First-principles data

monoclinic CdSe2O5 (space group C2/c) / a hybrid's calculation of manganese's light (HSE06 ΔSCF on r2SCAN+U's structure, scaled to measurement) / energy of Mn²⁺'s emission 1.91 eV